Simulation summary

Compound; Symmetry; System; experimental value; Method; Remark; Result
aluminum phosphate-31; R-3; -; AlPO4 (P3121): volume 12.89 Å³/atom (diffraction); DFT-HSE06; -; volume per atom 18.0 Å^3/atom
Cs8Li5Cu3Te8; P222; (001) surface; -; HSE06, as a correction to r2SCAN+rVV10; -; "ionization energy (HSE06) 2.12 eV; HSE06 electron affinity of the most stable surface -0.06 eV"
monoclinic Ga3GdIn7RbTe12; C2; -; -; r2SCAN+rVV10; -; "ρ_calc 5.96 g/cm³; energy above the lowest-energy combination of other phases 101 meV atom⁻¹; cohesive energy 3.13 eV/atom"
rhombohedral NdOPZn; R-3m; -; -; DFT-HSE06; 4f levels left out; theoretical E_g 2.00 eV
monoclinic calcium silver gallium telluride Ca2AgGaTe4; P21/m; -; -; r2SCAN+rVV10; -; bulk elastic modulus 36 GPa
monoclinic F5H2In; P21/m; -; -; HSE06+D3; -; theoretical E_g 7.16 eV
RaWS4; P4/nbm; -; -; DFT-r2SCAN; -; magnetization M 0.00 Bohr magnetons per atom
tetragonal Sc-Sn-Bi compound Sc2Sn3Bi; I41/amd; -; -; DFT-r2SCAN; -; "ρ_calc 7.34 g/cm³; energy above the lowest-energy combination of other phases 79 meV atom⁻¹; cohesive energy 3.79 eV/atom; DOS at E_F 0.40 per eV per atom"
tetragonal lanthanum silver sulfide La5AgS8; I-4; -; -; r2SCAN+rVV10; -; "ρ_calc 5.36 g/cm³; energy above the lowest-energy combination of other phases 21 meV atom⁻¹; cohesive energy 5.76 eV/atom"
ZrGeSb; P4/nmm; -; -; DFT-PBEsol; -; bulk elastic modulus 110 GPa
Al3As5O12; R3; (10-11) surface; -; DFT-r2SCAN; -; surface energy per unit area 0.42 J/m^2
triclinic zinc hafnium osmium oxide Zn15Hf16OsO48 (001); P1; -; -; DFT-r2SCAN; may be polar; surface energy per unit area 1.65 J/m^2